Al1 Zr3 in Pm$\bar{3}$n, no. 223
functional: DFT (r2SCAN)
remark: the magnetic order is undecided
largest atomic moment: 0.06 μB
magnetisation: 0.05 T
size of the spin polarisation at Fermi level: 36 %
lead of parallel spins over the best other order: 2 meV per magnetic atom

Nb2 Ti1 in Fmmm, no. 69
functional: r²SCAN+rVV10
largest atomic moment: 0.52 μB
magnetisation: 0.00 T
size of the spin polarisation at Fermi level: 0.00 %
lead of parallel spins over the best other order: -8 meV per magnetic atom

As2 Mg9 Mn1 O16 in R$\bar{3}$m, no. 166
functional: r²SCAN+U+rVV10
largest atomic moment: 2.64 μB
magnetisation: 0.00 T
lead of parallel spins over the best other order: -1 meV per magnetic atom

Fe1 O16 Ta1 Ti6 in C2/m, no. 12
functional: r²SCAN+U
largest atomic moment: 4.02 μB
magnetisation: 0.00 T
lead of parallel spins over the best other order: -2 meV per magnetic atom

Cu15 Fe1 S36 Zn20 in P3m1, no. 156
functional: DFT (r2SCAN)
largest atomic moment: 3.44 μB
magnetisation: 0.03 T
size of the spin polarisation at Fermi level: 10 %
lead of parallel spins over the best other order: 6 meV per magnetic atom

NiTeO$_{3}$ (nickel tellurite) in Pnma, no. 62
functional: r²SCAN+U
largest atomic moment: 1.70 μB
magnetisation: 0.00 T
lead of parallel spins over the best other order: -23.9 meV per magnetic atom
experiment: ordered moment 1.88 μB (for Ni, along b, 2.5 K, neutron powder diffraction)

Mg1 Ni1 in Pm$\bar{3}$m, no. 221
functional: DFT (r2SCAN)
largest atomic moment: 0.26 μB
magnetisation: 0.08 T
size of the spin polarisation at Fermi level: 42 %
lead of parallel spins over the best other order: 5 meV per magnetic atom

V2RhIr in Amm2
functional: DFT (r2SCAN)
remark: the magnetic order is undecided
largest atomic moment: 0.37 μB
magnetisation: 0.00 T
size of the spin polarisation at Fermi level: 0.00 %
lead of parallel spins over the best other order: -2 meV per magnetic atom